Computed values

* Ni3Co2 (Cmmm), on the lattice of Rh3Co2: PBEsol density of states within about 0.2 eV of the Fermi energy 1.446 states/eV per atom, near-E_F spin polarization -76.04 %, modulus of rigidity (Hill average) 37.36 GPa, Hill-averaged Young's modulus 98.26 GPa, largest single-site spin moment (m_max) 1.861 Bohr magnetons, Poisson's ratio (Hill) 0.315; vs experiment: Co0.4Ni0.6 (alloy, Fm-3m): Young's modulus 199.07 GPa (film, electrodeposited)
* Zr2Ir3CuSi4 (P-4m2): HSEsol density of states within about 0.2 eV of the Fermi energy 0.317 states/eV per atom
* Sr2TaO4 (strontium tantalum oxide) (I4/mmm): r²SCAN density of states within about 0.2 eV of the Fermi energy 0.352 states/eV per atom
* W-Ag-Ni compound WAg2Ni2 (C2/m), -3% equibiaxial strain in (001): mBEEF density of states within about 0.2 eV of the Fermi energy 0.411 states/eV per atom
* Fe3Sn (P63/mmc), +1% biaxial strain in the (10-10) plane: PBEsol density of states within about 0.2 eV of the Fermi energy 0.648 states/eV per atom, near-E_F spin polarization -7.74 %, largest single-site spin moment (m_max) 2.268 Bohr magnetons, strain energy E_s 2.169 meV/atom, average in-plane stress (tensile positive) 2.608 GPa; vs experiment: unstrained Fe3Sn (P63/mmc): ordered moment 2.2 μB (for Fe, saturation magnetisation)
* Sc-Rh-Ga-Al compound ScRhGaAl4 (P4/mmm): HSE06 density of states within about 0.2 eV of the Fermi energy 0.224 states/eV per atom, modulus of rigidity (Hill average) 66.96 GPa, Hill-averaged Young's modulus 166.5 GPa, elastic constant C11 219.3 GPa, elastic constant C12 40.13 GPa, elastic constant C13 62.20 GPa
* Ti-Pd-Au compound TiPdAu6 (C2/m), uniaxial strain ∥ [100]: -1%: PBEsol density of states within about 0.2 eV of the Fermi energy 0.584 states/eV per atom, strain energy E_s 0.421 meV/atom, uniaxial normal stress (compression negative) -0.885 GPa
* Hf-Pd compound HfPd5 (Cmmm): HSEsol density of states within about 0.2 eV of the Fermi energy 0.214 states/eV per atom
* Al-Pb compound Al8Pb (I4/mmm), with the lattice vectors of Al8Ge: r²SCAN+rVV10 density of states within about 0.2 eV of the Fermi energy 0.383 states/eV per atom
* Pu2Rh2In (P4/mbm), +3% shear strain between [110] and [001]: PBEsol+D3(BJ) density of states within about 0.2 eV of the Fermi energy 2.704 states/eV per atom, near-E_F spin polarization 82.60 %, largest single-site spin moment (m_max) 4.570 Bohr magnetons
* La-Au compound LaAu (Pnma): optB88-vdW density of states within about 0.2 eV of the Fermi energy 0.874 states/eV per atom
* Au-Pd compound Au5Pd (P4/mmm): HSE06 density of states within about 0.2 eV of the Fermi energy 0.230 states/eV per atom
* Y4Si5Ge (C2/m), -0.5% uniaxial strain along [001]: PBEsol density of states within about 0.2 eV of the Fermi energy 0.263 states/eV per atom, strain energy E_s 0.221 meV/atom, uniaxial normal stress (compression negative) -0.717 GPa
* PbRhF6 (lead rhodium fluoride) (R-3): r²SCAN density of states within about 0.2 eV of the Fermi energy 0.722 states/eV per atom, near-E_F spin polarization -97.42 %, largest single-site spin moment (m_max) 0.636 Bohr magnetons
* TaNiB (Cmcm), at 4 GPa: optB88-vdW density of states within about 0.2 eV of the Fermi energy 0.339 states/eV per atom
* GeSn2Te6 (R-3): r²SCAN+rVV10 (remark: doubtful) density of states within about 0.2 eV of the Fermi energy 0.493 states/eV per atom
* Au-Ag-Ga compound Au4AgGa (Cmmm): GAM density of states within about 0.2 eV of the Fermi energy 0.286 states/eV per atom
* Co2AlSi2 (cobalt aluminum silicide) (P-3m1): r²SCAN density of states within about 0.2 eV of the Fermi energy 0.284 states/eV per atom
* VPtSe3Te (Pm): rev-vdW-DF2 density of states within about 0.2 eV of the Fermi energy 0.441 states/eV per atom, near-E_F spin polarization 57.87 %, largest single-site spin moment (m_max) 1.045 Bohr magnetons
* Ti-Ta-Sn compound Ti2TaSn (P42/mmc), +2% equibiaxial strain in (001): HLE17 density of states within about 0.2 eV of the Fermi energy 1.828 states/eV per atom
* BaAuPdGe2 (I-4m2): TM (remark: doubtful: the cell isn't fully relaxed) density of states within about 0.2 eV of the Fermi energy 0.552 states/eV per atom
* Ag2Ba2SSe4Sn (Cm): optB88-vdW density of states within about 0.2 eV of the Fermi energy 0.164 states/eV per atom
* GeNi2Si (P4/nmm), +3% equibiaxial strain in (001): r²SCAN density of states within about 0.2 eV of the Fermi energy 0.303 states/eV per atom, average in-plane stress (tensile positive) 6.598 GPa
* Zr6AlSi (zirconium aluminum silicide) (P-6m2): PBEsol density of states within about 0.2 eV of the Fermi energy 0.655 states/eV per atom
* Ti3TaAl2C2 (titanium tantalum aluminum carbide) (P3m1): WC density of states within about 0.2 eV of the Fermi energy 0.371 states/eV per atom
* Ti-Au-In compound Ti3Au2In (P4/mmm), external pressure of 8 GPa: r²SCAN density of states within about 0.2 eV of the Fermi energy 0.665 states/eV per atom, near-E_F spin polarization 12.90 %
* Yb-Mn-Sn compound YbMn2Sn2 (I4/mmm): PBEsol (remark: not the ground state; 4f moments left out) density of states within about 0.2 eV of the Fermi energy 0.691 states/eV per atom, near-E_F spin polarization -40.53 %, largest single-site spin moment (m_max) 2.548 Bohr magnetons
* VSe3 (vanadium selenide) (Cmcm), external pressure of 1 GPa: LDA density of states within about 0.2 eV of the Fermi energy 0.419 states/eV per atom
* Zr-Nb-Mn compound ZrNb2Mn (P4/mmm), uniaxial strain ∥ [110]: +3%: r²SCAN density of states within about 0.2 eV of the Fermi energy 0.896 states/eV per atom, Fermi-surface average of v_F 3.810 10⁵ m/s, strain energy E_s 2.057 meV/atom, uniaxial normal stress (compression negative) 1.711 GPa
* CGe3Nb2Si2 (Cmm2): LDA density of states within about 0.2 eV of the Fermi energy 0.621 states/eV per atom
* Pd-Cu-Ag compound Pd2Cu2Ag3 (Cm), +1% equibiaxial strain in (010): PBEsol density of states within about 0.2 eV of the Fermi energy 0.298 states/eV per atom, strain energy E_s 0.771 meV/atom, average in-plane stress (tensile positive) 0.740 GPa
* AlAs2In4N3 (Cm): PBEsol density of states within about 0.2 eV of the Fermi energy 0.090 states/eV per atom